Calculated properties

According to DFT (PBEsol), LiCuS2 [Pnnm] (-4.5% biaxial strain in the (010) plane) has a distance from sulfur to the furthest atom in its first coordination sphere of 2.202 angstrom and a lattice strain perpendicular to the (010) planes of 4.706 %. According to DFT (r2SCAN), MgAgAs-type LuNiSb (+3.6% biaxial strain parallel to (111)) has a V/N of 21.2 A^3/atom. In the lab, unstrained LuNiSb (F-43m) shows a volume of 20.04 Å³/atom (diffraction).